Computed values

formula & space group & case & theory & remark & result & observed \\
\hline
Hf₄CN₃ & Cmmm, orthorhombic & - & PBEsol & - & unit-cell edge length a 6.400 Å; b-axis length 9.038 Å; lattice parameter c 3.195 Å; D_calc 13.80 g cm⁻³; avg. NN distance rNN 2.252 Å; d_min(N–first shell) 2.260 Å & - \\
monoclinic zirconium(IV) oxide & P2₁/c, monoclinic & -1.5% biaxial strain in the (001) plane & PBEsol & - & electron effective mass 1.41 m_0 & - \\
ordered CdS₀.₂Te₀.₈ & R3m, rhombohedral & - & Stillinger-Weber (force field) & - & cell volume per atom 32.0 Å3/atom & - \\
Ge3Si5 & Amm2 & +2% biaxial strain in the (100) plane, other dimensions held & PBE & - & strain-induced change in total energy 10.15 meV atom⁻¹; half-trace of the in-plane stress tensor (compression negative) 3.600 GPa & - \\
In₂AlP₂Sb & I4̄m2, tetragonal & -0.75% biaxial strain in the (001) plane & PBE & - & lowest optical phonon frequency at Γ (imaginary shown as negative) 42.07 cm-1 & - \\
ordered In₀.₅Al₀.₅Sb & P3m1, trigonal & +2.4% biaxial strain in the (0001) plane & HSE06 & - & computed bandgap energy 0.59 eV & - \\
CoAuSb4 & C2/m & - & rev-vdW-DF2 & - & ⟨dNN⟩ (Sb site, 8-fold coordination) 3.017 Å & - \\
InAlO3 & R32 & -4.5% biaxial strain in the (0001) plane & PET-MAD-S 1.6 (machine-learned potential) & - & strain-induced change in total energy 64.29 meV atom⁻¹; half-trace of the in-plane stress tensor (compression negative) -22.53 GPa & - \\
SnSi₅C₃Ge₃ & P3m1, trigonal & - & WC & - & density of states within about 0.4 eV of the Fermi energy 0.131 states/eV per atom & - \\
Nb3WMo3 & R3m & +1% biaxial strain in the (0001) plane & PBEsol & - & cell volume per atom 16.9 Å3/atom & - \\
WC-type niobium(III) nitride & - & +2.25% shear strain between [0001] and [1-100] & PBEsol & - & density of states within about 0.2 eV of the Fermi energy 0.121 states/eV per atom; strain-induced change in total energy 3.978 meV atom⁻¹; shear stress τ 5.336 GPa & - \\
ordered MoS₁.₇₅Se₀.₂₅ & P3m1, trigonal & at 3 GPa & HSE06@PBE & - & computed smallest valence-to-conduction band gap at the same k-point 2.001 eV & - \\
KLaZr₂Se₆ & P4/mmm, tetragonal & at 3 GPa & r2SCAN & - & computed bandgap energy 0.19 eV & - \\
W₃GaN & Pm3̄m, cubic & - & PBEsol & - & heat of formation 0.01 eV per atom & - \\
CoAl₂ & P3̄m1, trigonal & - & MACE-MPA-0 (machine-learned potential) & - & heat of formation -0.22 eV per atom & - \\
ordered In₀.₅Al₀.₅P & P3m1, trigonal & +2% biaxial strain in the (11-20) plane & PET-MAD-S 1.6 (machine-learned potential) & - & strain-induced change in total energy 8.263 meV atom⁻¹; half-trace of the in-plane stress tensor (compression negative) 2.814 GPa & - \\
indium(II) sulfide & C2/m, monoclinic & - & vdW-DF-cx & without LO-TO splitting & top zone-centre optical mode 288 cm-1 & InS (Pnnm): highest zone-centre phonon 317.6 cm⁻¹ (single crystal, 300 K, Raman scattering) \\
Ag₃Sb & Pm3̄m, cubic & - & LDA & - & density of states within about 0.2 eV of the Fermi energy 0.282 states/eV per atom & - \\
Cu₇AuIn₄ & P2/m, monoclinic & - & MACE-MPA-0 (machine-learned potential) & - & cell volume per atom 15.8 Å3/atom & - \\
MnCoPt₃Ni₃ & P4̄m2, tetragonal & - & PBE & - & heat of formation -0.17 eV per atom & - \\
ordered Al₀.₅Ga₀.₅As & P4̄m2, tetragonal & -0.8% biaxial strain in the (001) plane & PBE & - & cell volume per atom 23.6 Å3/atom & - \\
Sr₂ZnS₃ & Pnma, orthorhombic & +1.2% biaxial strain in the (001) plane & HSE06@PBE & - & computed bandgap energy 3.42 eV & - \\
Al4TeSe2S & P3m1 & -1.5% biaxial strain in the (0001) plane & GW (G₀W₀@PBE) & - & computed bandgap energy 1.29 eV & - \\
ordered ZnIn₀.₅Al₁.₅O₄ & R3̄m, rhombohedral & at 12 GPa & HSE06 & - & computed smallest valence-to-conduction band gap at the same k-point 5.070 eV & - \\